N4 Ta1 Ti1 V2 (Pmm2) by optPBE-vdW → formation energy from the elements -1.3 eV per atom
P1 Se1 V1 (Immm) by BEEF-vdW → formation energy from the elements -0.5 eV per atom
Lu3 O6 Y1 (P3m1) by r2SCAN (remark: without LO-TO splitting) → ω_max(Γ) 557 1/cm
Ca1 In4 La1 (Imm2) by HSE06 → wavenumber of the lowest-lying optical phonon at the Brillouin zone centre (negative if imaginary) 32.60 1/cm
La1 Pd2 Y1 (Amm2) by r2SCAN → electronic density of states near the Fermi level (within about 0.2 eV) 0.637 states/eV per atom, mean Fermi velocity ⟨vF⟩ 4.595 10⁵ m/s, Drude plasma energy ħω_p averaged over directions 4.229 eV, directionally averaged resistivity–mean free path product 14.45 10⁻¹⁶ Ω m²
AlBN2 (P-4m2), at 10 GPa by B1WC → calculated Eg 4.3 eV
As1 S3 Sn1 (R-3) by rVV10 → electron band mass 0.37 mₑ
Al1 K1 O4 Si1 (I-4) by MACE-MPA-0 (machine-learned potential) → volume 16 Å3/atom [measured: Al1 K1 O4 Si1 (P63): volume = 14.35 Å³/atom (diffraction)]
PbO (P42/mnm) by PBEsol → wavenumber of the lowest-lying optical phonon at the Brillouin zone centre (negative if imaginary) -245.8 1/cm
LuScAu2O6 (P2/m) by r2SCAN (remark: without LO-TO splitting) → ω_max(Γ) 771 1/cm
Hf3 N1 Ta1 (Pm-3m) by SG4 → wavenumber of the lowest-lying optical phonon at the Brillouin zone centre (negative if imaginary) 123.3 1/cm
LuScCu4O8 (I-4) by MACE-MPA-0 (machine-learned potential) → transverse elastic wave velocity in the polycrystal 3.011 km/s, Debye temperature from elastic constants 460.5 K
Pt1 S6 Sn1 Ti1 (R3), (0001)-plane biaxial strain: -2.4% by HSE06+D3(BJ) (remark: without LO-TO splitting) → ω_max(Γ) 375 1/cm
SrCoS2O8 (C2/m), on the lattice of BaCoS2O8 by PBEsol+SOC → calculated Eg 0.4 eV
ordered AuTe0.5S0.5 (Cmc21) by r2SCAN → volume 25 Å3/atom
Hg1 Li2 Pb1 Te4 (I-42m) by HSE06 → formation energy from the elements -0.5 eV per atom
tungsten(V) oxytribromide (WOBr3) (C2/m), uniaxial strain ε = +2% along [100] by vdW-DF-cx → volume 25 Å3/atom
BeInAlSe4 (I-4) by mTASK → electron band mass 0.27 mₑ
Ag2 P1 Se4 (I-42m) by r2SCAN → crystallographic density Dx 4.870 g/cm³, mean nearest-neighbour distance 2.327 Å, lattice parameter a 6.661 Å, c-axis length 8.648 Å, mean Ag-site bond distance (CN = 4) 2.623 Å
As2 Li1 Ni2 (Fmmm) by PBEsol → volume 15 Å3/atom
Sc2InGaO6 (P-3m1), at 6 GPa by DD-r²SCANH → calculated Eg 5.0 eV
As1 La2 O8 V1 (I-4m2) by HSE06+BSE (remark: doubtful) → binding energy Eb of the lowest-energy direct exciton 1.636 eV, energy of the lowest optically active exciton 3.884 eV, refractive index at λ = 589 nm from the Bethe–Salpeter equation 2.002
HfMoSn (I4/mmm) by HSE06 → wavenumber of the lowest-lying optical phonon at the Brillouin zone centre (negative if imaginary) 74.61 1/cm
AlB2-type MgB2 (P6/mmm), +3% shear strain between [1-100] and [11-20] by WC → calculated Eg 0.0 eV [measured: unstrained MgB2 (P6/mmm): band gap = 0 eV (a metal, no gap)]